Computed values

LDA predicts that CaMgVI6 in P312 has a largest spin moment on one atom of 2.629 μB.

r²SCAN+rVV10 predicts that B2 RuGa has a density of states within about 0.4 eV of the Fermi level of 0.809 states/eV per atom.

Experiment gives unstrained SrTe (Fm-3m) a smallest direct gap of 3.6 eV (optical spectroscopy). revPBE0 predicts that SrTe in P6_3/mmc (-2.4% axial strain in the [11-20] direction) has a theoretical smallest direct gap of 3.495 eV.

HSE06 gives CaIr2SiGe in I4mm (biaxially strained by +2% in the (100) plane, cell otherwise fixed) a density of states within about 0.2 eV of the Fermi level of 0.208 states/eV per atom, an energy relative to the unstrained cell of 13.15 meV/atom and a mean in-plane stress, positive in tension of 5.814 GPa.

r2SCAN gives ordered Ta0.5Nb0.5Pt2Al3 in I4/mmm a lowest optical phonon at the zone centre (negative if imaginary) of 55.83 cm⁻¹.

HSE06 predicts that BaIrNiCu in R3m (biaxially strained by +1.6% in the (0001) plane) has a lowest optical phonon at the zone centre (negative if imaginary) of 42.38 cm⁻¹.

HSE06 gives Mn2AlSi in I4mm (remark: without LO-TO splitting) a top optical phonon of 519 cm-1.

Experiment gives ZnTe (zinc blende, F-43m) a highest zone-centre phonon of 177 cm⁻¹ (single crystal, 300 K, off-resonance Raman). PBEsol gives rock-salt ZnTe in Fm-3m (remark: without LO-TO splitting) a top optical phonon of 86 cm-1.

SOGGA11 predicts that LiBaInSb2 in I-4m2 has an energy of formation of -0.79 eV/atom.

GAM predicts that Rb2TlInTe2 in Pm has a hole mass (harmonic mean over directions) of 0.920 m_e.

r2SCAN gives Ti10CdIn in C2/m (-1% uniaxial strain along [100]) a lattice constant a of 8.274 Å, a lattice constant b of 8.308 Å, a lattice constant c of 6.518 Å, a density of 5.517 g/cm³, a mean distance to the nearest neighbour of 2.868 Å and a shortest distance from Cd to its first shell of neighbours of 2.931 Å.

LDA predicts that ordered NiMo0.5W0.5Ge2Si2 in C222 (with the lattice vectors of Ti2MoWGe4Si4) has a density of states within about 0.4 eV of the Fermi level of 0.673 states/eV per atom.